Cu$_{4}$PtCo$_{2}$ [Imm2, No. 44] by PBEsol+DMFT → calculated band-gap energy 0.00 eV
simple hexagonal elemental tin by r²SCAN → D(E) averaged from about 0.2 eV below to about 0.2 eV above E$_{F}$ 0.456 states/eV per atom, average band velocity magnitude at E$_{F}$ 15.02 10⁵ m/s
Al$_{2}$Ga$_{2}$Sc$_{3}$N$_{7}$ [R3m, No. 160] by r²SCAN → hole effective mass (harmonic mean over directions) 0.609 m_0
VTiO$_{4}$ [I-4m2, No. 119] by r²SCAN → average volume per atom 11.1 A^3/atom
C$_{36}$H$_{22}$Br$_{3}$N$_{10}$ [P-1, No. 2] by MS-PBEl (remark: doubtful: the run may have ended in a false, metastable or unconverged electronic or spin state) → total magnetic moment per atom 0.00 μB per atom
ZnMg$_{3}$SeTe$_{3}$ [P3m1, No. 156] by PET-OMat-S (machine-learned potential) → bulk modulus B 38 GPa
InPdF$_{6}$ [C2/m, No. 12] by PBEsol (remark: doubtful: the average over energy may be far from the value at the Fermi level itself, and can even change the other way) → D(E) averaged from about 0.2 eV below to about 0.2 eV above E$_{F}$ 0.645 states/eV per atom
ZrTaRu2 [P4/mmm], -1.2% uniaxial strain along [100] by r²SCAN → average volume per atom 16.4 A^3/atom
SeO2 [Fm-3m] by HSE06+D3(BJ) → calculated band-gap energy 1.32 eV
YLaNa$_{2}$S$_{4}$ [P2/m, No. 10] by HSE06 → ΔE$_{f}$ -2.03 eV atom⁻¹
NbGe$_{7}$C$_{8}$ [P3m1, No. 156] by PBEsol → ΔE$_{f}$ 0.38 eV atom⁻¹
TiPtPb [F-43m], on the lattice of HfPtPb by LDA → G$_{Hill}$ 42.15 GPa, aggregate Young's modulus Y (VRH) 111.4 GPa, second-order elastic constant C$_{11}$ 152.1 GPa, second-order elastic constant C$_{12}$ 79.85 GPa, second-order elastic constant C$_{44}$ 46.71 GPa
Al$_{2}$Co$_{2}$IrFeTi$_{2}$ [P-4m2, No. 115] by LDA → D(E) averaged from about 0.2 eV below to about 0.2 eV above E$_{F}$ 0.737 states/eV per atom, largest local spin magnetic moment μ$_{spin}$ 0.003 μB
RuCo$_{3}$Eu$_{2}$Si$_{4}$ [C222, No. 21], +3% [010] uniaxial strain by PBEsol → average volume per atom 15.6 A^3/atom
Ag7Cu2 [I4/mmm] by r²SCAN → unit-cell parameter a 2.851 angstrom, c lattice constant 35.48 angstrom, calculated density 10.16 g/cm³, average nearest-neighbor distance 2.747 angstrom
MgZr$_{2}$N [Cmcm, No. 63] by PBEsol → calculated band-gap energy 0.00 eV
BaSb$_{2}$Nb$_{2}$O$_{9}$ [I4/mmm, No. 139] by rev-vdW-DF2 → ΔE$_{f}$ -2.43 eV atom⁻¹
CdRb$_{2}$GeO$_{4}$ [I-4, No. 82] by HSE06 → average volume per atom 18.2 A^3/atom
Bi$_{4}$RuBr$_{2}$ [I4/m, No. 87], +3% biaxial (110) strain at constant perpendicular cell length by HSE06+D3(BJ) → calculated band-gap energy 1.42 eV
KLaF$_{4}$ [P4/mmm, No. 123] by DD-r²SCANH → calculated E$_{g}$^dir 12.33 eV
BaAs$_{3}$ [P2$_{1}$/c, No. 14] by HSE06 → calculated band-gap energy 1.60 eV
Ga$_{3}$AlAu$_{4}$O$_{8}$ [P1, No. 1] by evGW0@PBEsol → calculated E$_{g}$^dir 1.127 eV
AsS$_{3}$F [Pc, No. 7] by rev-vdW-DF2 (remark: doubtful: it relaxed to a cell whose proportions differ from the given one's by over 8%) → ΔE$_{f}$ -0.44 eV atom⁻¹
Mn$_{3}$C$_{4}$ [Immm, No. 71] by PBEsol → total magnetic moment per atom 0.41 μB per atom
AlB$_{3}$N$_{3}$P [P-6m2, No. 187] by rev-vdW-DF2 → average volume per atom 13.9 A^3/atom
BiInKCs [R3m, No. 160] by AK13 → calculated E$_{g}$^dir 1.216 eV
PbPd$_{5}$Sb [P4/mmm, No. 123] by LDA → D(E) averaged from about 0.2 eV below to about 0.2 eV above E$_{F}$ 0.424 states/eV per atom
SnZr$_{3}$TaO$_{10}$ [R3m, No. 160] by PBEsol → D(E) averaged from about 0.4 eV below to about 0.4 eV above E$_{F}$ 0.137 states/eV per atom
Rh$_{2}$Nb [I4/mmm, No. 139] by HSE06 → calculated band-gap energy 0.00 eV
HfLaNO$_{2}$ [Imma, No. 74], at 2.5 GPa by PBEsol → calculated band-gap energy 2.24 eV; vs experiment: HfLaNO2 (Pnma) at ambient pressure: band gap 3.35 eV
Ir$_{3}$CeB [Pm-3m, No. 221], -1.6% equibiaxial strain in (001) by PBEsol → average volume per atom 14.8 A^3/atom
CrTi$_{3}$N$_{4}$ [R-3m, No. 166] by PBEsol → ΔE$_{f}$ -1.61 eV atom⁻¹